Within HSE06+D3, GaS in R-3m (+2.25% shear strain between [11-20] and [0001]) is found to have a lowest q = 0 optical phonon frequency ν_opt (minus sign if imaginary) of 74.85 cm⁻¹.

Within DFT-HSE06, luzonite Cu3AsS4 ([100] axis strained uniaxially by +1%) is found to have a volume of 19 Å^3/atom. When unstrained Cu3AsS4 (Pmn21) is measured, the volume is 18.37 Å³/atom (diffraction).

ThSrBr6 in R-3 ((0001) biaxial strain, ε = +2%) was studied in DFT-PBEsol, where its volume equals 37 Å^3/atom.

PdNi in Pm-3m was studied in DFT-HSE06, where its net spin moment equals 0.6 Bohr magnetons per atom.

Within DFT-PBEsol, Sn2HgPb2S5 in R-3m is found to have a lowest q = 0 optical phonon frequency ν_opt (minus sign if imaginary) of 35.05 cm⁻¹.

Ba3Hf2TiP6 in C2/m was studied in DFT-r2SCAN, where its average bond length from Ti to its 6 closest atoms equals 2.614 Å and its average bond length from Hf to its 6 closest atoms equals 2.673 Å.

Within r2SCAN+rVV10, RbGeP in R3m is found to have an enthalpy of formation of -0.3 eV per atom.

Cd2Sb2O7 in Fd-3m was studied in DFT-PBEsol, where its volume equals 12 Å^3/atom.